First-principles data

At the LAK level, ScB5N6 (P-6m2) shows an electronic DOS in a window of about ±0.4 eV centered on the Fermi energy of 0.111 states/eV per atom.
At the PBEsol level, rhombohedral ZnHgSSe (R3m, No. 160) (uniaxially strained by +1% along [11-20]) shows an a of 4.068 Å, a unit-cell parameter c of 19.91 Å, a theoretical density of 6.535 g cm⁻³, a mean nearest-neighbor separation of 2.405 Å, a min. Zn–1NN distance of 2.308 Å and a first-shell Zn bond distance (max.) of 2.479 Å.
According to WC, PbHgSeTe (P3m1) (remark: doubtful: the gap is so narrow that the bands may be crossed or inverted) has a theoretical E_g (direct) of 0.420 eV.
At the LDA+U level, LaNbC2 (R-3m) shows a N(E_F) of 0.262 states/eV per atom and a mean Fermi velocity ⟨v_F⟩ of 4.395 10⁵ m/s.
According to MACE-MPA-0 (machine-learned potential), tetragonal GeSi2 (I-4m2, No. 119) has a mean atomic volume of 21.3 Å³/atom.
According to WC, hexagonal CoAg2Cu (P-6m2, No. 187) (+1% (0001) biaxial strain) has an electronic DOS in a window of about ±0.2 eV centered on the Fermi energy of 0.798 states/eV per atom, a mean Fermi velocity ⟨v_F⟩ of 4.038 10⁵ m/s, a spin polarization around the Fermi energy of -61.34 % and a maximum local spin moment of 1.905 μ_B.
At the PBE+D3(BJ) level, rhombohedral Sb2Te3 (R-3m, No. 166) shows a lowest Γ-point phonon frequency excluding acoustic modes (imaginary reported as negative) of 51.87 cm^-1.
At the PBEsol level, monoclinic LaYTa2O8 (P2, No. 3) shows a min. Y–1NN distance of 2.285 Å and a first-shell Y bond distance (max.) of 2.563 Å.
At the LAK level, SrPb3 (Pm-3m) shows a mean atomic volume of 34.5 Å³/atom. In experiments on SrPb3 (P4/mmm), the volume is 30.84 Å³/atom (diffraction).
According to PBE, orthorhombic LuMnC2 (Pnma, No. 62) has a mean atomic volume of 10.3 Å³/atom.
At the MACE-MPA-0 (machine-learned potential) level, TaNb2P3 (Fdd2) (+3% shear strain between [010] and [001]) shows a strain energy of 4.861 meV/atom and a τ of 3.350 GPa.
At the r2SCAN level, tetragonal ZrSi5N8 (I-4, No. 82) shows a theoretical E_g (direct) of 3.792 eV.
According to PBE, D023 ZrAl3 (I4/mmm, No. 139) has an electronic DOS in a window of about ±0.2 eV centered on the Fermi energy of 0.270 states/eV per atom.
According to AM05, NbZrCrN3 (P3m1) has a magnetic moment of 0.00 Bohr magnetons per atom.
According to LDA (VWN), cubic ZnTe has a theoretical E_gap of 0.84 eV. When ZnTe (F-43m) is measured, the band gap is 2.39 eV (2 K).
At the GLLB-SC level, tetragonal Sr2ZrTiO6 (P4/mcc, No. 124) (remark: doubtful) shows an orientationally averaged effective hole mass (harmonic average) of 2.421 m0.
According to optB86b-vdW, rhombohedral WHfCAl (R3m, No. 160) (with the lattice vectors of WTiCAl) has a theoretical E_gap of 0.00 eV.
At the PET-MAD-S 1.6 (machine-learned potential) level, HfWCSi (R3m) shows an arithmetic mean of the Voigt and Reuss shear moduli of 90.19 GPa, a VRH Young's modulus of 235.1 GPa, a stiffness matrix element C11 of 298.1 GPa, a stiffness matrix element C12 of 115.0 GPa, a stiffness matrix element C13 of 150.5 GPa and a stiffness matrix element C33 of 391.2 GPa.
According to PBEsol+D3(BJ), cubic LaB6 (Pm-3m, No. 221) (-3% (111) biaxial strain) has an electronic DOS in a window of about ±0.2 eV centered on the Fermi energy of 0.135 states/eV per atom.
At the EAM (force field) level, tetragonal W2PtAl5 (P4/mmm, No. 123) shows a stiffness matrix element C44 of 36.65 GPa and a Hill-averaged Poisson ratio of 0.394.
At the HSE06@PBE level, HfZrSnS6 (P3m1) shows a theoretical E_g (direct) of 2.633 eV.
According to PBE+D3(BJ), monoclinic Sn4S5Se3 (Pm, No. 6) has an average Sn-site bond length (6 nearest neighbors) of 2.639 Å.
At the r2SCAN level, B2 TaRu shows a theoretical density of 14.85 g cm⁻³, a mean nearest-neighbor separation of 2.736 Å, an a of 3.159 Å and an average Ta-site bond length (8 nearest neighbors) of 2.736 Å. Measurements on it find a = 3.187 Å (diffraction). Measurements on TaRu (L1_0, P4/mmm) find a density of 14.83 g/cm³.
According to PBEsol, rhombohedral NiAgAl2 (R3m, No. 160) (-1.5% (0001) biaxial strain) has a mean atomic volume of 14.2 Å³/atom.
At the HSE06 level, Sc2AlN3 (P-3m1) shows a theoretical E_gap of 1.32 eV.
At the PBEsol level, orthorhombic Tl3NbS2Se2 (Fmm2, No. 42) (-3.6% (001) biaxial strain) shows a strain energy of 14.49 meV/atom and a mean biaxial stress (tension positive) of -2.322 GPa.
At the LDA level, cubic Ga4Sb3Bi (P-43m, No. 215) (+2.4% (001) biaxial strain) shows an electronic DOS in a window of about ±0.2 eV centered on the Fermi energy of 0.034 states/eV per atom.
At the GFN1-xTB (tight binding) level, monoclinic InGa3O6 (Cm, No. 8) (+1% (010) biaxial strain) shows a mean atomic volume of 12.7 Å³/atom.
At the rSCAN level, CdMnSe2 (Pm) (remark: doubtful) shows an orientationally averaged effective hole mass (harmonic average) of 0.430 m0.
According to SevenNet-l3i5 (machine-learned potential), cubic La2RuTiO6 (Fm-3m, No. 225) has an arithmetic mean of the Voigt and Reuss shear moduli of 30.14 GPa, a VRH Young's modulus of 85.90 GPa, a stiffness matrix element C11 of 306.3 GPa, a stiffness matrix element C12 of 133.1 GPa and a stiffness matrix element C44 of 12.07 GPa.
According to SevenNet-0 (machine-learned potential), hexagonal GdCu5 (uniaxially strained by +2% along [11-20]) has a mean atomic volume of 15.2 Å³/atom. As measured, unstrained GdCu5 (P6/mmm) has a volume of 14.93 Å³/atom (diffraction).
According to r2SCAN, monoclinic PtNiSi2 (Pm, No. 6) (remark: doubtful: it includes the strain energy of another functional's geometry) has a formation energy from the elements of -0.58 eV atom⁻¹.